Task: estimate the r2SCAN+rVV10 result for KYbSiS4 in P21.
Answer: formation energy -1.5 eV per atom

Task: estimate the HSE06+D3 result for rhombohedral boron carbide in #166.
Answer: formation energy 0.0 eV per atom
Experiment gives B4C (R-3m) a formation enthalpy of -71.1 kJ/mol, or -0.147 eV/atom (298.15 K).

Q: What does vdW-DF-cx give for barringerite (diiron phosphide)?
A: The formation energy is -0.5 eV per atom.
As measured, Fe2P (P-62m) has a formation enthalpy of -160.2 kJ/mol (298 K).

Q: What does BEEF-vdW give for permingeatite (Cu3SbSe4)?
A: The formation energy is -0.2 eV per atom.
In the lab, it shows a formation enthalpy of -178 kJ/mol (at 298 K, by electromotive force measurements).

Task: estimate the BLYP result for cubic thallium iodide.
Answer: formation energy -0.7 eV per atom
Measurements on TlI (Cmcm) find a formation enthalpy of -124 kJ/mol.

Task: estimate the rev-vdW-DF2 result for cubic pyrochlore silver antimonate.
Answer: formation energy -1.0 eV per atom

Q: What does revTPSS give for orthorhombic calcium bromide?
A: The formation energy is -2.1 eV per atom.
Experiment gives CaBr2 (Pnnm) a formation enthalpy of -682.8 kJ/mol.

Q: What does vdW-DF-cx give for Bi12TiO20 in #197?
A: The formation energy is -1.5 eV per atom.

Q: What does rVV10 give for Ba5In4Te4S7 in #44?
A: The formation energy is -1.4 eV per atom.

Q: What does BEEF-vdW give for Cs2SnP2Se6 in #14?
A: The formation energy is -0.6 eV per atom.

Q: What does HSE give for L12 NbRh3?
A: The formation energy is -0.7 eV per atom.

Q: What does vdW-DF3-opt2 give for rock-salt hafnium carbide in #225?
A: The formation energy is -1.0 eV per atom.
In experiments on it, the formation enthalpy is -54.2 kcal/mol (298 K).